First-principles data

tetragonal Pu₂Ni₂Sn(100) surface (P4/mbm), 10.5-Å-thick slab | DFT-PBEsol (remark: not the ground state) | magnetic moment 2.08 Bohr magnetons per atom
monoclinic Co₂Rh₃PtNi₂ (Cm) | DFT-r2SCAN | magnetic moment 1.14 Bohr magnetons per atom
tetragonal CrP(100) surface (I4₁md), 7.5-Å-thick slab | DFT (LDA) | magnetic moment 0.44 Bohr magnetons per atom
tetragonal ErSF(100) surface (P4/nmm), 3.7-Å-thick slab | DFT-r2SCAN (remark: not the ground state) | magnetic moment 1.00 Bohr magnetons per atom
SrMgCuF8 (Cm) | AM05+U | magnetic moment 0.09 Bohr magnetons per atom
CoPd (P-3m1) | DFT-HSE06 | magnetic moment 1.17 Bohr magnetons per atom [observed: CoPd (alloy, Fm-3m): saturation moment per atom = 1.165 μB (magnetic induction)]
tetragonal Pt₄Ni₃Sn (I4/mmm) | DFT-r2SCAN | magnetic moment 0.40 Bohr magnetons per atom
orthorhombic VO₂(110) surface (Cmcm), 4.7-Å-thick slab | WC | magnetic moment 0.33 Bohr magnetons per atom
CoCrP2 (Pmc21) | DFT-PBEsol | magnetic moment 0.21 Bohr magnetons per atom
trigonal PdCo₂NiGe₂(112̄0) surface (P3m1), 6.0-Å-thick slab | optB86b-vdW | magnetic moment 0.24 Bohr magnetons per atom
tetragonal Sr₃MnSnO₇ (I4mm) | BEEF-vdW (remark: not the ground state) | magnetic moment 0.25 Bohr magnetons per atom
trigonal CoAl(112̄0) surface (P3m1), 5.3-Å-thick slab | DFT-PBEsol | magnetic moment 0.58 Bohr magnetons per atom